When Ti3NbRu3Co [Amm2] is calculated with DFT-PBEsol, the calculated electronic band gap is 0.0 eV.

When PbH3BrClF [Pnma] is calculated with r²SCAN+D3(BJ), the calculated electronic band gap is 3.0 eV.

When C22F14 [C2/m] (at 2 GPa) is calculated with optPBE-vdW, the calculated electronic band gap is 2.1 eV. Experiment gives C22F14 (P21/c) a band gap of 2.5 eV (film, 10 nm).

When Fe5Si [Cmmm] is calculated with DFT-PBEsol, the calculated electronic band gap is 0.0 eV.

We ran HSE06+D3(BJ) on Sn2PtS6 [P-3m1] and found that its calculated electronic band gap is 1.5 eV.

When SrGa2P2 [P63/mmc] is calculated with DFT-HSE06, the calculated electronic band gap is 0.6 eV.

We ran DFT-HSE06 on intermetallic Ta4CoRh [F-43m] (remark: not the ground state; doubtful) and found that its calculated electronic band gap is 0.0 eV.

When C10H6S2 [P-1] is calculated with HSE06+D3(BJ), the calculated electronic band gap is 3.2 eV.

We ran DFT-HSE06 on tetragonal lanthanum vanadate [I41/amd] and found that its calculated electronic band gap is 4.7 eV. In experiments on LaVO4 (monoclinic monazite, P21/c), the band gap is 3.5 eV (powder).

When ScPtAuCu [Pmmm] (+2.25% biaxial strain in the (001) plane, other dimensions held) is calculated with PBEsol+SOC, the calculated electronic band gap is 0.0 eV.

When C13H10N4S5 [C2] (at 2 GPa) is calculated with HSE06+D3(BJ), the calculated electronic band gap is 1.0 eV.

We ran HISS on CoPd4Zn [P4/mmm] and found that its calculated electronic band gap is 0.0 eV.

When Cd2PtO4 (cadmium platinum oxide) [Cmmm] is calculated with DFT (LDA), the calculated electronic band gap is 0.2 eV.

We ran DFT-HSE06 on TiSiGe [Amm2] and found that its calculated electronic band gap is 0.0 eV.

When TiMo3 [Fm-3m] (at 5 GPa) is calculated with vdW-DF2, the calculated electronic band gap is 0.0 eV.

When Rb3RhH6 (rubidium rhodium hydride) [Fm-3m] (P = 3 GPa) is calculated with DFT-PBEsol, the calculated electronic band gap is 3.2 eV.

When intermetallic LaCdIn2Al4 [P4/mmm] (+3% [110] uniaxial strain, lateral dimensions fixed) is calculated with HSE12s, the calculated electronic band gap is 0.0 eV.

We ran DFT-HSE06 on Ge2Bi2Te5 [P1] (P1 order with 56% unlike pairs) and found that its calculated electronic band gap is 0.6 eV.

We ran B3LYP on Ag3PS4 (silver thiophosphate) [Pmn21] and found that its calculated electronic band gap is 2.6 eV. In the lab, Ag3PS4 (Pmn21) shows a band gap of 2.43 eV (powder, diffuse reflectance).

We ran HSE06+D3 on SeO2 (selenium dioxide) [Pmc21] (+2% isotropic strain within the (010) plane) and found that its calculated electronic band gap is 5.0 eV.

We ran SOGGA on intermetallic Ti3Re8Al [P3m1] and found that its calculated electronic band gap is 0.0 eV.

When CsPo [P63/mmc] is calculated with DFT-HSE06, the calculated electronic band gap is 0.0 eV.

When ZrTaMo2S8 (zirconium tantalum molybdenum sulfide) [Pmm2] is calculated with DFT-HSE06, the calculated electronic band gap is 0.0 eV.

We ran evGW0@r²SCAN on Hf3TiO8 [Pm-3m] and found that its calculated electronic band gap is 3.5 eV.